First-principles data

beta-dimolybdenum nitride, +2.4% axial strain in the [110] direction; r²SCAN; average volume per atom: 12 A^3/atom [experiment: unstrained Mo2N (I41/amd): volume = 11.76 Å³/atom (diffraction)]
InGaSSe, sheet, +0.75% biaxial strain in its plane; HSE06@PBE; ionisation energy: 5.9 eV
ε-FeSi-type nickel monosilicide; PET-OMat-S (machine-learned potential); average volume per atom: 11 A^3/atom [experiment: NiSi (Pnma): volume = 12.15 Å³/atom (diffraction)]
Sr$_2$NbN$_3$ (C2/c); r²SCAN; calculated bandgap energy: 2.7 eV
Sr$_2$Te$_3$ (P-1); HISS; compression modulus: 32 GPa
Ta$_2$FeSi$_2$ (P4/mbm), at p = 4 GPa; r²SCAN; average volume per atom: 14 A^3/atom
KPH (P1), uniaxial ε_[100] = +3%, ε$_⊥$ = 0; PBEsol; strain-induced change in total energy: 0.587 meV per atom; uniaxial stress (tension positive): 0.584 GPa
ferroelectric lithium tantalate (R3c); PBEsol; calculated minimum direct energy gap: 3.725 eV [experiment: smallest direct gap = 4.9 eV (298 K)]
BaCuPS4 (I-4), +4.5% biaxial strain in the (001) plane; PET-OMAD-S (machine-learned potential); average volume per atom: 25 A^3/atom
B$_6$P$_5$Sb (Cm); PBEsol (remark: doubtful); electron effective mass: 0.31 mₑ
Cd5SnSe4Te2 (Pmm2); PET-MAD-S 1.6 (machine-learned potential); average volume per atom: 26 A^3/atom
C$_{10}$H$_{12}$As$_2$O$_4$ (P-1); HSE06+D3(BJ) (remark: doubtful); directionally averaged hole effective mass (harmonic mean): 4.168 mₑ
Ta$_5$W$_4$ (P-3m1); MS-PBEl (remark: doubtful: it includes the strain energy of another functional's geometry); formation energy per atom: -0.1 eV per atom
NaLiCrO4 (I-4); HSE06; cell length a: 5.161 Å; lattice parameter c: 7.901 Å; theoretical density: 2.302 g cm⁻³; average nearest-neighbor distance ⟨d$_{NN}$⟩: 1.783 Å
Ru$_5$CoAl$_4$ (P4/mmm); r²SCAN; calculated bandgap energy: 0.0 eV
Pb$_2$Se$_3$ (C2/c); PBEsol; formation energy per atom: -0.3 eV per atom